First-principles data

According to r²SCAN, Pb3SSe2 (P-3m1) (remark: without LO-TO splitting) has a highest Γ-point phonon frequency of 202 cm⁻¹.

At the r²SCAN level, KSr2O6I (R-3) (remark: without LO-TO splitting) shows a highest Γ-point phonon frequency of 714 cm⁻¹.

At the HSE level, Cs2NaZnF6 (Fm-3m) (at 8 GPa) shows a theoretical energy band gap of 0.00 eV.

At the r²SCAN level, In3Sn2 (P-3m1) shows a ρ_calc of 6.654 g/cc, a mean nearest-neighbour distance of 3.029 Å, an a-axis lattice constant of 4.634 Å, a lattice constant c of 7.807 Å and a mean distance between the tin site and the 7 closest atoms of 3.082 Å.

In the lab, unstrained Fe3Pt (Pm-3m) shows an ordered moment of 2.7 μB (for Fe). According to r²SCAN, L12-ordered Fe3Pt (+1.2% biaxial strain in the (110) plane) has a DOS within ~0.2 eV of EF of 0.751 states/eV per atom, a Fermi velocity averaged over the Fermi surface of 3.501 10⁵ m/s, a near-EF spin polarization of -72.13 %, a maximum spin magnetic moment on a single atom of 3.099 μB, a strain energy of -4.128 meV atom⁻¹ and an average in-plane stress (tensile positive) of -1.481 GPa.

At the EV93 level, AlGa3P4 (P3m1) (+1.8% shear strain between [0001] and [1-100]) shows a theoretical energy band gap of 1.87 eV.

According to DFT-LDA, CsPbTlCl6 (P312) (remark: doubtful: it relaxed to a cell whose proportions differ from the given one's by over 8%) has a lowest zone-center optical phonon frequency (negative if imaginary) of -28.17 cm⁻¹.

At the PET-MAD-S 1.6 (machine-learned potential) level, Rb2PdF5 (P4/mmm) (at 7.5 GPa) shows a lowest zone-center optical phonon frequency (negative if imaginary) of 83.46 cm⁻¹.

At the DFT-LDA level, KPtO6I (P312) (+1.5% biaxial strain in the (11-20) plane, other dimensions held) shows a theoretical energy band gap of 1.07 eV.

At the r²SCAN level, Hf4Cr (I4/m) shows an average volume per atom of 20.0 A^3/atom.

At the DFT-LDA level, SrAlSnH (P3m1) shows an average volume per atom of 20.9 A^3/atom.

According to GGA-PBEsol, Be2Zn2TeSe3 (C2) has a polycrystalline P-wave velocity of 4.747 km/s, a transverse wave speed cT in a polycrystalline solid of 2.678 km/s and a θD^el of 323.1 K.

At the PET-OMat-S (machine-learned potential) level, CoPdNi4 (P3m1) (remark: without LO-TO splitting) shows a highest Γ-point phonon frequency of 288 cm⁻¹.

When unstrained AlN (P63mc) is measured, the volume is 10.43 Å³/atom (diffraction). At the DFT-LDA level, AlN (P42/mnm) (-1% biaxial strain in the (110) plane) shows an average volume per atom of 10.4 A^3/atom.

According to GGA-PBEsol, Cd7Sn (Fm-3m) has a DOS within ~0.2 eV of EF of 0.347 states/eV per atom.

According to HSE, Co3NiGa4Ge4 (I-42m) (remark: not the ground state) has a theoretical energy band gap of 0.00 eV.